DFT results

When La3YO6 (P3m1) (-1% uniaxial strain along [1-100]) is calculated with DFT-PBE, the cell volume per atom is 16.0 Å³/atom.
When hexagonal aluminum phosphide (P-6m2, no. 187) is calculated with DFT (LDA), the cell volume per atom is 16.1 Å³/atom.
As measured, CaFCl (P4/nmm) has a volume of 17.23 Å³/atom (diffraction). When PbFCl-type CaFCl is calculated with DFT (r2SCAN), the cell volume per atom is 17.1 Å³/atom.
We ran rev-vdW-DF2 on trigonal Ge2VSbTe5 (P3m1, no. 156) (-0.5% [11-20] uniaxial strain) and found that its cell volume per atom is 27.7 Å³/atom.
In the lab, InSb (F-43m) shows a volume of 33.85 Å³/atom (diffraction). We ran DFT-PBEsol on beta-tin-type indium antimonide (I-4m2, no. 119) and found that its cell volume per atom is 26.7 Å³/atom.
We ran DFT-PBE on WMn3O8 (C2/m) (remark: doubtful) and found that its cell volume per atom is 10.4 Å³/atom.
We ran DFT-PBEsol on HfWCN (P3m1) and found that its cell volume per atom is 11.0 Å³/atom.
When cubic thallium hexafluorosilicate (Fm-3m, no. 225) is calculated with SCAN, the cell volume per atom is 16.8 Å³/atom.
We ran PET-MAD-S 1.6 (machine-learned potential) on Hf3TiN4 (R-3m) (+1% biaxial strain in the (0001) plane) and found that its cell volume per atom is 11.3 Å³/atom.
We ran PBE+D3(BJ) on hexagonal TaAsBr (P-6m2, no. 187) and found that its cell volume per atom is 20.5 Å³/atom.
When NbCu (P-6m2) is calculated with PET-OMat-S (machine-learned potential), the cell volume per atom is 15.6 Å³/atom.
Experimentally, Mg3As2 (Pn-3m) has a volume of 22.70 Å³/atom (diffraction). We ran DFT-PBEsol on β-magnesium arsenide (P-3m1, no. 164) and found that its cell volume per atom is 21.0 Å³/atom.